DFT results

With PBEsol, we obtain for CaFeS2O8 (C2/m) a lowest zone-center optical phonon frequency (negative if imaginary) of 35.62 cm-1. Calculations on O6 Ru1 Sr2 Ti1 (Fm-3m, cubic) with HSE06 yield a magnetization M of 0.2 Bohr magnetons per atom. With optPBE-vdW, we obtain for w-BN (P63mc) (+3.38% shear strain between [1-100] and [11-20]) a strain energy of 8.464 meV per atom and a tangential stress of 13.32 GPa. With r2SCAN, we obtain for Mg2LaTaO6 (R-3) a lowest zone-center optical phonon frequency (negative if imaginary) of 69.02 cm-1. With PBEsol, we obtain for Hf2 Mo3 Ta1 (P4mm, tetragonal) an electron-phonon resistivity at 300 K of 22 μΩ·cm. With PBEsol, we obtain for Rh3AsP (I212121) (+0.8% biaxial strain in the (100) plane) a N(E) within ~0.2 eV of E<sub>F</sub> of 0.503 states/eV per atom, a strain energy of 1.900 meV per atom and an average in-plane stress (tensile positive) of 2.667 GPa. With EAM (force field), we obtain for MoSi2-type Au<sub>2</sub>Al (+1% equibiaxial strain in (001), other strain components zero) a lowest zone-center optical phonon frequency (negative if imaginary) of 91.74 cm-1. Calculations on Cd1 Mg3 O6 Zn2 (P3m1, trigonal) with sX-LDA yield a calculated band gap of 1.9 eV. Calculations on Ag2 In1 Se6 Sr2 Y1 (Cm, monoclinic) with SevenNet-l3i5 (machine-learned potential) yield an average volume per atom of 26 Å^3/atom. Calculations on Mo1 Nb1 Pd1 (P4/nmm, tetragonal) with PET-OMAD-S (machine-learned potential) yield a lowest zone-center optical phonon frequency (negative if imaginary) of 90.36 cm-1. Calculations on Hg1 O6 Ru1 Sr2 (C2/m, monoclinic) (in the Sr<sub>2</sub>RuZnO<sub>6</sub> lattice) with PBEsol yield a magnetization M of 0.2 Bohr magnetons per atom. With SevenNet-l3i5 (machine-learned potential), we obtain for Ag1 Al1 Cu1 Pt1 (Pmmm, orthorhombic) a lowest zone-center optical phonon frequency (negative if imaginary) of 79.92 cm-1. Measurements on Li3OBr (Pm-3m) find a volume of 13.35 Å³/atom (diffraction). Calculations on antiperovskite lithium oxide bromide with PET-OMAD-S+D3(BJ) (machine-learned potential) yield an average volume per atom of 12 Å^3/atom. Calculations on Ag1 Ca1 H4 Rb1 (I4mm, tetragonal) with rev-vdW-DF2 yield a harmonic average of the effective mass of holes over crystal directions of 1.089 mₑ. Calculations on AlB2-type tantalum diboride (+2.4% equibiaxial strain in (10-10)) with vdW-DF-cx yield a N(E) within ~0.2 eV of E<sub>F</sub> of 0.366 states/eV per atom, an avg. Fermi velocity v<sub>F</sub> of 8.181 10⁵ m/s, a strain energy of 20.22 meV per atom and an average in-plane stress (tensile positive) of 14.29 GPa. Calculations on Ba2IrO4 (I4/mmm) (+1% biaxial strain in the (110) plane) with LAK yield a N(E) within ~0.2 eV of E<sub>F</sub> of 0.512 states/eV per atom.